Simulation summary

Calculations on Zr2TaRu6Zn3 [Cmmm] with HSE12s yield an average volume per atom of 14.9 A^3/atom. With BEEF-vdW, we obtain for Pt4Pd6LiNi [I4/mmm] an average volume per atom of 15.0 A^3/atom. Calculations on Au2CdHfSe2Te2 [Fmm2] with DFT-r2SCAN yield an average volume per atom of 29.8 A^3/atom. With PET-OMAD-S (machine-learned potential), we obtain for InRhPdZn [F-43m] an average volume per atom of 15.0 A^3/atom. With DFT-HSE06, we obtain for Ga2Al2BAs5 [R3m] (+1% biaxial strain in the (10-10) plane) an average volume per atom of 21.4 A^3/atom. When unstrained V2MoO8 (Cmm2) is measured, the volume is 13.18 Å³/atom (diffraction). Calculations on V2MoO8 [Cmm2] (+2% uniaxial strain along [001]) with DFT-HSE06 (remark: doubtful: it relaxed to a cell whose proportions differ from the given one's by over 8%) yield an average volume per atom of 14.5 A^3/atom. Calculations on yttrium scandate [Imma] (at 10 GPa) with vdW-DF3-opt1 yield an average volume per atom of 11.7 A^3/atom. With DFT-HSE06, we obtain for Mg3Pt2Au [P4/mmm] (+1.5% biaxial strain in the (110) plane) an average volume per atom of 16.4 A^3/atom.